Within DFT (r2SCAN), a (010)-oriented surface of yttrium niobate (P2/c) (10.8 Å slab) is found to have an electron affinity χ of 3.73 eV.
Neutral interstitial Cu (Cu_i) in AsGa3Sb2 (P3m1) (24-atom supercell) was studied in r2SCAN+rVV10, where its DOS within ~0.4 eV of EF equals 0.125 states/eV per atom.
As measured, Ag (Fm-3m) has a shear modulus of 30 GPa (bulk), a Young's modulus of 81 GPa (fcc, 293 K), a C11 of 122 GPa (cubic, 298 K), a C12 of 93 GPa (single crystal, 300 K) and a C44 of 46 GPa (single crystal, 300 K). Ag (Fm-3m) was studied in rev-vdW-DF2, where its DOS within ~0.4 eV of EF equals 0.286 states/eV per atom, its modulus of rigidity (Hill average) equals 29.90 GPa, its polycrystalline Young's modulus (Hill) equals 81.40 GPa, its c11 equals 119.1 GPa, its c12 equals 87.17 GPa and its c44 equals 45.47 GPa.
CHf2N (R-3m) was studied in AM05, where its DOS within ~0.4 eV of EF equals 0.219 states/eV per atom.
When undoped Zr0.5Ti0.5O2 (alloy, Pbcn) is measured, the band gap is 3.65 eV (diffuse reflectance at room temperature). Within DFT (LDA), neutral Ti on the Zr site (Ti_Zr) in ordered Zr0.5Ti0.5O2 (Pnc2) (24-atom supercell) is found to have a computed width of the largest electronic gap close to EF of 2.756 eV and a computed HOMO-LUMO gap of 2.756 eV.
Within optB88-vdW, CGeRe2Y (Cmcm) (remark: doubtful: it includes the strain energy of another functional's geometry) is found to have a formation energy of -0.32 eV atom⁻¹.
Experiment gives bulk Al2O3 (α (sapphire), R-3c) a band gap of 8.8 eV. The (100) surface of θ-Al2O3 (C2/m) (22.9 Å film) was studied in DFT (LDA), where its computed Eg (direct) equals 4.596 eV.
Within DFT-PBE, the (11-20) surface of ZnSiSe3 (R3c) (6.5 Å film) (remark: doubtful: the cells may differ in a second way, such as a distortion that only some of them made, so their differences needn't come from the stated change) is found to have a valence band maximum below the vacuum level of 5.41 eV.
C5Hf2NbTaW (Cm) was studied in PET-OMat-S (machine-learned potential), where its formation energy equals -0.63 eV atom⁻¹.
A two-dimensional crystal of CrSeTa3Te7 was studied in DFT-PBE, where its net magnetization equals 0.11 μB/atom.
A (010)-oriented surface of ordered Ga0.75Al0.25As (Cm) (5.9 Å slab) was studied in PBE0@PBE, where its electron affinity χ equals 3.95 eV.
Within PET-OMAD-S+D3(BJ) (machine-learned potential), a two-dimensional crystal of Cd2Cl6Zn (C2/m) (1 ML) is found to have a formation energy of -1.10 eV atom⁻¹.
Within SevenNet-l3i5 (machine-learned potential), a Sn dopant on a Sb site (Sn_Sb) (next to 1 Ga and 3 In) in AlGa3InSb5 (Cm) (1 of 15 replaced) is found to have a substitution energy of 0.29 eV.
strontium hydride (Fm-3m) was studied in DFT (LDA), where its computed Eg (direct) equals 2.551 eV.
The (110) surface of Pb4CdTe5 (I4/m) (21.2 Å film) was studied in DFT (r2SCAN), where its electron affinity χ equals 3.97 eV.
Within DFT-PBEsol, a (100)-oriented surface of ordered Ga0.2Al0.8As (I-4) (18.0 Å slab) is found to have an E_surf of 1.28 J/m².